When unstrained AlAgTe2 (I-42d) is measured, the volume is 29.31 Å³/atom (diffraction). PET-OMAD-S (machine-learned potential) gives tetragonal AlAgTe2 [#122] (+0.8% uniaxial strain along [110]) an average volume per atom of 30.1 Å3/atom.

DFT-PBEsol predicts that SrPtSi2 [R-3m] has a Debye temperature derived from elastic moduli of 258.3 K.

TM gives InAlO3 [R-3] a formation energy per atom of -2.40 eV per atom.

DFT-r2SCAN predicts that tetragonal GaY2La [#123] has a resistivity–mean free path product in the basal plane of 14.24 10⁻¹⁶ Ω m² and a bulk resistivity × MFP, c direction of 20.56 10⁻¹⁶ Ω m².

DFT-HSE06 predicts that delafossite PdCoO2 [R-3m] has an average volume per atom of 10.2 Å3/atom.

DFT-r2SCAN gives Hf4C2AsSe [P-6m2] a theoretical density of 11.69 g/cc, a mean nearest-neighbour distance of 2.422 Å, an a of 3.434 Å, a c of 12.40 Å and an average of the 3 shortest interatomic distances from the Hf site of 2.320 Å.

DFT-r2SCAN predicts that rhombohedral TlRbO [#160] has a formation energy per atom of -1.01 eV per atom.

RPA@r2SCAN gives rock-salt ZnTe [#225] a relative energy vs. the sphalerite-type polymorph of 337.2 meV/atom.

DFT-PBEsol gives Ba2ZnCd [P4/mmm] an incompressibility of 24 GPa.

rMS-RPBEl gives rhombohedral Al3MoY2 [#166] an electronic density of states near the Fermi level (within about 0.2 eV) of 0.762 states/eV per atom.

Experimentally, unstrained SnO2 (P42/mnm) has a volume of 11.92 Å³/atom (diffraction). DFT-PBEsol predicts that rutile SnO2 [#136] (+2.4% uniaxial strain along [001]) has an average volume per atom of 12.3 Å3/atom.

MACE-MPA-0+D3(BJ) (machine-learned potential) gives CdSiN2 [I-42d] an average volume per atom of 11.8 Å3/atom.

DFT-PBEsol gives tetragonal GaMnGe [#129] (-2.4% biaxial strain in the (100) plane) a softest optical mode frequency at q = 0 (negative if unstable) of 92.80 cm-1.

r2SCAN0 predicts that trigonal SrRbSbCl6 [#149] has an average volume per atom of 35.5 Å3/atom.

DFT-HSE06 predicts that Lu2OSeF2 [R-3m] (on the lattice of La2OSeF2) has a mean nearest-neighbour distance of 2.406 Å and a d_avg (Lu site to first-shell neighbours) of 2.455 Å.

Experiment gives unstrained Ga2S3 (Cc) a band gap of 2.8 eV. DFT-PBEsol gives α′-Ga2S3 [#9] (+1.2% biaxial strain in the (001) plane) a theoretical Eg of 1.76 eV.

r2SCAN+D3(BJ) gives orthorhombic CrAlO2Cl2 [#25] a net magnetization of 0.50 μ_B/atom.

DFT-r2SCAN predicts that tetragonal NbSbP2O10 [#99] has an average volume per atom of 11.7 Å3/atom.

DFT-HSE06 predicts that Au3AgCu2 [P4/mmm] has a formation energy per atom of -0.08 eV per atom.

As measured, unstrained SnS2 (CdI2 type (C6), P-3m1) has a smallest direct gap of 2.88 eV (direct transition, optical absorption). rev-vdW-DF2 predicts that 4H-SnS2 [P63mc] (+4.5% biaxial strain in the (0001) plane, other dimensions held) has a theoretical minimum direct band gap of 0.706 eV.

DFT-r2SCAN predicts that rhombohedral LuBa2SbO6 [#166] (on the lattice of Ba2LuBiO6) has a softest optical mode frequency at q = 0 (negative if unstable) of 75.55 cm-1, a ⟨ε∞⟩ of 4.029, a n∞ (orientational average) of 2.007 and an optical birefringence (extraordinary minus ordinary) of -0.002.

DFT-HSE06 gives Heusler SnPd2Sc [#225] an electronic density of states near the Fermi level (within about 0.2 eV) of 0.356 states/eV per atom and an average Fermi velocity of 6.758 10⁵ m/s.

DFT-HSE06 gives Pt2Pd3 [I4/mmm] (+1.5% biaxial strain in the (110) plane) a theoretical Eg of 0.00 eV.

r2SCAN+rVV10 predicts that trigonal Al3GaN3As [#156] has an electronic density of states near the Fermi level (within about 0.2 eV) of 0.127 states/eV per atom.